First-principles data

We ran r²SCAN on AuCu2InSn4 (P-3m1) and found that its unit cell dimension a is 4.350 Å, its c is 10.77 Å, its mass density is 8.603 g/cm^3 and its ⟨d$_{NN}$⟩ is 2.707 Å. We ran r2SCAN+rVV10 on MnRuBr$_{6}$ (C2/m) (-2.4% (010) biaxial strain) and found that its unit cell dimension a is 6.278 Å, its b-axis length is 11.40 Å, its c is 6.255 Å, its mass density is 5.016 g/cm^3, its ⟨d$_{NN}$⟩ is 2.489 Å and its shortest center-to-vertex distance in the Br coordination polyhedron is 2.438 Å. We ran r2SCAN+D3(BJ) on C$_{8}$H$_{26}$Al$_{2}$N$_{4}$ (P-1) (at a pressure of 3 GPa) and found that its unit cell dimension a is 5.688 Å, its b-axis length is 6.426 Å, its c is 8.193 Å, its mass density is 1.389 g/cm^3, its ⟨d$_{NN}$⟩ is 1.176 Å and its shortest center-to-vertex distance in the Al coordination polyhedron is 1.575 Å. We ran PBEsol on CuZr (Pm-3m) (under uniaxial strain of +3% in the [111] direction) and found that its unit cell dimension a is 3.238 Å, its mass density is 7.579 g/cm^3, its ⟨d$_{NN}$⟩ is 2.779 Å, its shortest center-to-vertex distance in the Cu coordination polyhedron is 2.779 Å, its maximum distance from Cu to its first-shell neighbors is 2.878 Å and its average Poisson strain is -1.009 %. Experimentally, unstrained CuZr (amorphous, metallic glass) has a density of 7.33 g/cm³. Experimentally, unstrained CuZr (Pm-3m) has a = 3.262 Å (experimental value quoted from Pearson's handbook). We ran r²SCAN on Rh$_{4}$AuMg$_{3}$ (I4$_{1}$/amd) and found that its unit cell dimension a is 6.230 Å, its c is 12.30 Å, its mass density is 9.482 g/cm^3, its ⟨d$_{NN}$⟩ is 2.662 Å, its shortest center-to-vertex distance in the Au coordination polyhedron is 2.732 Å and its maximum distance from Au to its first-shell neighbors is 3.117 Å. We ran r²SCAN on V$_{5}$CoSi$_{2}$ (P-4m2) (under uniaxial strain of +2.4% in the [110] direction) and found that its unit cell dimension a is 4.648 Å, its c is 4.616 Å, its mass density is 6.161 g/cm^3, its ⟨d$_{NN}$⟩ is 2.380 Å, its shortest center-to-vertex distance in the Si coordination polyhedron is 2.573 Å and its maximum distance from Si to its first-shell neighbors is 2.622 Å. When BaLaTi2O6 (P4/mmm) (at 5 GPa) is calculated with r²SCAN, the unit cell dimension a is 3.940 Å, the c is 7.844 Å, the mass density is 6.381 g/cm^3, the ⟨d$_{NN}$⟩ is 2.117 Å, the shortest center-to-vertex distance in the Ti coordination polyhedron is 1.942 Å and the maximum distance from Ti to its first-shell neighbors is 1.980 Å. We ran PBEsol on CrFe2Rh (I4/mmm) (remark: doubtful) and found that its unit cell dimension a is 3.604 Å, its c is 7.262 Å, its mass density is 9.384 g/cm^3 and its ⟨d$_{NN}$⟩ is 2.549 Å. We ran r²SCAN on W$_{2}$Mo$_{2}$Ni (P1) and found that its unit cell dimension a is 3.203 Å, its b-axis length is 5.087 Å, its c is 5.089 Å, its mass density is 13.74 g/cm^3, its ⟨d$_{NN}$⟩ is 2.647 Å and its shortest center-to-vertex distance in the W coordination polyhedron is 2.645 Å. When Ti$_{5}$CrMn$_{6}$ (Immm) (at a pressure of 7.5 GPa) is calculated with r²SCAN, the unit cell dimension a is 4.106 Å, the b-axis length is 5.803 Å, the c is 12.28 Å, the mass density is 7.051 g/cm^3, the ⟨d$_{NN}$⟩ is 2.469 Å and the shortest center-to-vertex distance in the Mn coordination polyhedron is 2.440 Å. When Ag2AuSb4 (C2/m) is calculated with r²SCAN, the unit cell dimension a is 7.803 Å, the b-axis length is 4.552 Å, the c is 10.14 Å, the mass density is 8.530 g/cm^3, the ⟨d$_{NN}$⟩ is 2.847 Å and the β angle of the conventional unit cell is 103.5 deg. When Ta$_{5}$W$_{3}$ (R32) (under uniaxial strain of -1% in the [0001] direction) is calculated with r²SCAN, the unit cell dimension a is 7.406 Å, the c is 8.876 Å, the mass density is 17.21 g/cm^3, the ⟨d$_{NN}$⟩ is 2.664 Å, the shortest center-to-vertex distance in the W coordination polyhedron is 2.600 Å and the maximum distance from W to its first-shell neighbors is 3.319 Å. When LaRu2FeO6 (R3) (+2.4% biaxial strain in the (0001) plane) is calculated with r²SCAN, the unit cell dimension a is 5.543 Å, the c is 13.28 Å, the mass density is 6.952 g/cm^3, the ⟨d$_{NN}$⟩ is 2.068 Å, the shortest center-to-vertex distance in the Fe coordination polyhedron is 2.086 Å and the maximum distance from Fe to its first-shell neighbors is 2.162 Å. When WTa$_{2}$Al$_{8}$ (C2/m) is calculated with r²SCAN, the unit cell dimension a is 9.290 Å, the b-axis length is 3.781 Å, the c is 9.927 Å, the mass density is 7.420 g/cm^3, the ⟨d$_{NN}$⟩ is 2.684 Å and the β angle of the conventional unit cell is 102.1 deg. When V3Cr3Ge2 (R32) is calculated with r²SCAN, the unit cell dimension a is 6.545 Å, the c is 8.032 Å, the mass density is 7.591 g/cm^3, the ⟨d$_{NN}$⟩ is 2.382 Å, the shortest center-to-vertex distance in the Cr coordination polyhedron is 2.316 Å and the maximum distance from Cr to its first-shell neighbors is 2.838 Å. We ran r²SCAN on Ba$_{2}$PdAu$_{3}$Ga$_{4}$ (P-4m2) and found that its unit cell dimension a is 4.610 Å, its c is 10.55 Å, its mass density is 9.260 g/cm^3 and its ⟨d$_{NN}$⟩ is 2.807 Å. We ran r²SCAN on SnIn2GeP4 (Fmm2) and found that its unit cell dimension a is 7.960 Å, its b-axis length is 9.393 Å, its c is 10.29 Å, its mass density is 4.704 g/cm^3 and its ⟨d$_{NN}$⟩ is 2.435 Å. We ran r²SCAN on Mg5NiIn (P4/mmm) and found that its unit cell dimension a is 4.473 Å, its c is 7.091 Å, its mass density is 3.454 g/cm^3, its ⟨d$_{NN}$⟩ is 2.774 Å, its shortest center-to-vertex distance in the In coordination polyhedron is 3.085 Å and its maximum distance from In to its first-shell neighbors is 3.163 Å. We ran HSE06 on chalcopyrite AgAlS$_{2}$ (I-42d) and found that its unit cell dimension a is 5.737 Å, its c is 10.38 Å, its mass density is 3.870 g/cm^3, its ⟨d$_{NN}$⟩ is 2.338 Å, its shortest center-to-vertex distance in the Ag coordination polyhedron is 2.576 Å and its maximum distance from Ag to its first-shell neighbors is 2.576 Å. Experiment gives it a = 5.7, c = 10.26 Å (chalcopyrite, 298 K) and a density of 3.94 g/cm³ (chalcopyrite). We ran r2SCAN+D3(BJ) on Hf3TaS2Te5Se (Pm) (+1.5% biaxial strain in the (010) plane) and found that its unit cell dimension a is 9.263 Å, its b-axis length is 3.745 Å, its c is 9.691 Å, its mass density is 7.398 g/cm^3, its ⟨d$_{NN}$⟩ is 2.673 Å and its shortest center-to-vertex distance in the Ta coordination polyhedron is 2.592 Å. When PbMg$_{2}$S$_{3}$ (P3m1) is calculated with HSE06, the unit cell dimension a is 4.073 Å, the c is 10.97 Å, the mass density is 3.710 g/cm^3 and the ⟨d$_{NN}$⟩ is 2.514 Å. We ran r²SCAN on AgSn$_{2}$Sb (R-3m) (-0.5% (0001) biaxial strain) and found that its unit cell dimension a is 4.217 Å, its c is 20.40 Å, its mass density is 7.405 g/cm^3, its ⟨d$_{NN}$⟩ is 2.933 Å, its shortest center-to-vertex distance in the Ag coordination polyhedron is 2.894 Å and its maximum distance from Ag to its first-shell neighbors is 2.894 Å. We ran r²SCAN on NiAs-type TiS (at a pressure of 3 GPa) and found that its unit cell dimension a is 3.241 Å, its c is 6.390 Å, its mass density is 4.566 g/cm^3, its ⟨d$_{NN}$⟩ is 2.460 Å and its average distance from the S site to its 6 nearest neighbors is 2.460 Å. When TiS (P63/mmc) at ambient pressure is measured, the density is 4.57 g/cm³ (x-ray). When TiS (hP4, P63/mmc) at ambient pressure is measured, a = 3.3 Å. When PdCu$_{8}$ (I4/mmm) (under uniaxial strain of -1.2% in the [001] direction) is calculated with r²SCAN, the unit cell dimension a is 7.721 Å, the c is 3.589 Å, the mass density is 9.543 g/cm^3, the ⟨d$_{NN}$⟩ is 2.515 Å, the shortest center-to-vertex distance in the Pd coordination polyhedron is 2.588 Å and the maximum distance from Pd to its first-shell neighbors is 2.600 Å. When HfTi4N5 (Immm) is calculated with r²SCAN, the unit cell dimension a is 3.045 Å, the b-axis length is 4.308 Å, the c is 15.22 Å, the mass density is 7.316 g/cm^3, the ⟨d$_{NN}$⟩ is 2.128 Å and the shortest center-to-vertex distance in the Ti coordination polyhedron is 2.110 Å. When Hf$_{2}$MoSiC$_{4}$ (P3m1) is calculated with r²SCAN, the unit cell dimension a is 3.369 Å, the c is 11.16 Å, the mass density is 8.012 g/cm^3 and the ⟨d$_{NN}$⟩ is 2.006 Å. When Mo$_{4}$Ru$_{6}$CoNi (Cm) (under uniaxial strain of +1.5% in the [001] direction) is calculated with r²SCAN, the unit cell dimension a is 26.07 Å, the b-axis length is 2.703 Å, the c is 4.781 Å, the mass density is 11.11 g/cm^3, the ⟨d$_{NN}$⟩ is 2.614 Å and the shortest center-to-vertex distance in the Ru coordination polyhedron is 2.538 Å. When FeSn$_{2}$ (Fddd) (magnetic ordering: ferromagnetic) is calculated with PBEsol, the unit cell dimension a is 5.302 Å, the b-axis length is 9.258 Å, the c is 17.93 Å, the mass density is 8.852 g/cm^3 and the ⟨d$_{NN}$⟩ is 2.712 Å. We ran r²SCAN on Li2CdGeSe2Te2 (Fmm2) and found that its unit cell dimension a is 8.420 Å, its b-axis length is 8.734 Å, its c is 12.05 Å, its mass density is 4.587 g/cm^3 and its ⟨d$_{NN}$⟩ is 2.515 Å. When Ti3VO8 (Immm) (-0.75% biaxial strain in the (100) plane) is calculated with r²SCAN, the unit cell dimension a is 5.956 Å, the b-axis length is 6.395 Å, the c is 6.426 Å, the mass density is 4.376 g/cm^3, the ⟨d$_{NN}$⟩ is 1.932 Å and the shortest center-to-vertex distance in the O coordination polyhedron is 1.900 Å. When ordered MoS$_{0.25}$Se$_{0.75}$Te (Cm) (at a pressure of 4 GPa) is calculated with r2SCAN+rVV10, the unit cell dimension a is 26.76 Å, the b-axis length is 3.361 Å, the c is 5.813 Å, the mass density is 7.569 g/cm^3, the ⟨d$_{NN}$⟩ is 2.548 Å and the shortest center-to-vertex distance in the S coordination polyhedron is 2.393 Å. We ran r²SCAN on 51R-SiC (under uniaxial strain of +2.4% in the [0001] direction) and found that its unit cell dimension a is 3.073 Å, its c is 131.5 Å, its mass density is 3.159 g/cm^3, its ⟨d$_{NN}$⟩ is 1.890 Å, its shortest center-to-vertex distance in the Si coordination polyhedron is 1.889 Å and its maximum distance from Si to its first-shell neighbors is 1.930 Å. As measured, unstrained SiC (51R, R3m) has a = 3.073, c = 128.17 Å and a density of 3.218 g/cm³ (300 K).